Calculated properties

With r²SCAN, we obtain for InAlBAs3 (space group Pmn21, #31) an electron effective mass of 0.37 electron masses.

Calculations on In2AlBAs4 (space group Amm2, #38) (+2.25% biaxial strain parallel to (001)) with MACE-MPA-0+D3(BJ) (machine-learned potential) yield a lowest optical phonon at the zone centre (negative if imaginary) of 51.97 cm⁻¹.

Calculations on Cu2InAlS4 (space group I-42m, #121) (ε_[001] = -4.5%, uniaxial) with HSE06 yield a lattice constant a of 5.516 Å, a lattice constant c of 10.38 Å, a density of 4.177 g/cm³, a mean distance to the nearest neighbour of 2.304 Å, a shortest distance from S to its first shell of neighbours of 2.264 Å and a longest distance from S to its first shell of neighbours of 2.479 Å.

With MN12-SX, we obtain for Zr2FeHg (space group P4/mmm, #123) a magnetic moment of 0.16 μB per atom.

Calculations on Ru4Ni3PdP4 (space group P-43m, #215) with SevenNet-0 (machine-learned potential) yield a volume of 13.7 Å³ per atom.

With r²SCAN, we obtain for Hf3Rh6Zn2Ga (space group Immm) (at 15 GPa) a lowest optical phonon at the zone centre (negative if imaginary) of 92.60 cm⁻¹.

With HSE06, we obtain for Pd5Al3 (space group Cmmm, #65) a density of states within about 0.2 eV of the Fermi level of 0.249 states/eV per atom.

With LAK, we obtain for LaCuAl6 (space group P4/mmm) a volume of 19.5 Å³ per atom.

With LDA, we obtain for Sr2BiI (space group R-3m, #166) a volume of 37.5 Å³ per atom.

Calculations on InAl3As2Sb2 (space group R3m) (at 3 GPa) with HSE06 yield a lattice constant a of 4.201 Å, a lattice constant c of 41.22 Å, a density of 4.658 g/cm³, a mean distance to the nearest neighbour of 2.533 Å, a shortest distance from As to its first shell of neighbours of 2.420 Å and a longest distance from As to its first shell of neighbours of 2.616 Å.

Calculations on SrIrCuZn (space group R3m) with PBEsol yield an elastic constant C13 of 19.30 GPa, an elastic constant C33 of 104.2 GPa, an elastic constant C44 of 13.23 GPa, a Drude plasma energy (mean over directions) of 3.777 eV, a Drude plasma energy (in the basal plane) of 4.228 eV and a resistivity times mean free path, ρλ (mean over directions) of 19.55 10⁻¹⁶ Ω m².

With WC, we obtain for LiAlI4 (space group I-4) (-1.5% biaxial strain in the (100) plane) a calculated band gap of 3.50 eV.

With HSE06, we obtain for In4BrCl3 (space group Cm, #8) a calculated band gap of 1.95 eV.

Calculations on Ga4Ge4TeS3 (space group Pm, #6) with rVV10 yield a density of 4.396 g/cm³, a mean distance to the nearest neighbour of 2.452 Å, a lattice constant a of 6.790 Å, a lattice constant b of 3.941 Å, a lattice constant c of 11.42 Å and a β of the conventional cell of 101.3 °.

Calculations on Mn5Fe3 (space group R32, #155) with PBEsol+DMFT yield a largest lasting moment of a d shell in the paramagnet of 2.912 μB and a largest instantaneous moment of a d shell of 3.276 μB.

With PBEsol, we obtain for CuScTe2 (space group R3m) a formation energy of -0.53 eV per atom.

With WC, we obtain for Ti3Al (space group Pm-3m, #221) (in the unit cell of Ti3In) a density of states within about 0.2 eV of the Fermi level of 1.141 states/eV per atom.

Calculations on Sr2CuS3 (space group Immm, #71) with r2SCAN+SOC yield a volume of 23.6 Å³ per atom.

With PBEsol, we obtain for YSc2In3TeS5 (space group Cm) (remark: doubtful) a static dielectric constant of 29.0.

Calculations on CsInO2 (space group R-3m) with GW (G0W0@PBEsol) yield a calculated band gap of 3.27 eV.

With PBEsol+DMFT, we obtain for Mo2Sn3Ge (space group Fmm2, #42) a calculated band gap of 0.00 eV.

With N12, we obtain for MgZrZn (space group P4/nmm, #129) (remark: without LO-TO splitting) a highest zone-center phonon of 293 cm⁻¹.

With HSE06, we obtain for LuRu3B (space group Pm-3m) a calculated band gap of 0.00 eV.

With PET-MAD-S 1.6 (machine-learned potential), we obtain for CdZn2SeTe2 (space group P3m1) an elastic constant C44 of 17.36 GPa, a Poisson's ratio (Hill average) of 0.311, a longitudinal speed of sound in a polycrystal of 3.578 km/s, a transverse speed of sound in a polycrystal of 1.875 km/s and an elastic Debye temperature of 204.2 K.

Calculations on GeSi6C (space group R3m, #160) with GFN1-xTB (tight binding) yield a density of states within about 0.2 eV of the Fermi level of 0.095 states/eV per atom.

Calculations on Ta2WSiC4 (space group P3m1) with r2SCAN+SOC yield a calculated band gap of 0.00 eV.

With r²SCAN, we obtain for CdO (space group P63/m, #176) a volume of 19.9 Å³ per atom. Measurements on CdO (Fm-3m) find a volume of 12.94 Å³/atom (diffraction).

Calculations on SrSnTeO6 (space group P312, #149) with HSE06 yield an elastic constant C33 of 105.0 GPa, an elastic constant C44 of 39.09 GPa, a Poisson's ratio (Hill average) of 0.289, a longitudinal speed of sound in a polycrystal of 5.484 km/s, a transverse speed of sound in a polycrystal of 2.987 km/s and an elastic Debye temperature of 406.0 K.

With TM, we obtain for LiCuGa2Se4 (space group I-42m, #121) (remark: doubtful: it includes the strain energy of another functional's geometry) a formation energy of -0.63 eV per atom.

Calculations on Sc2RhNi (space group P4/mmm, #123) (in the unit cell of Sc2RhPd) with MACE-MPA-0 (machine-learned potential) (remark: without LO-TO splitting) yield a highest zone-center phonon of 226 cm⁻¹.

Calculations on MgCd2SeTe2 (space group Cm) (at 2 GPa) with PBEsol (remark: without LO-TO splitting) yield a highest zone-center phonon of 299 cm⁻¹.

With LDA, we obtain for Sn2Pt2S7Te (space group Cm, #8) (remark: doubtful: it includes the strain energy of another functional's geometry) a formation energy of -0.48 eV per atom.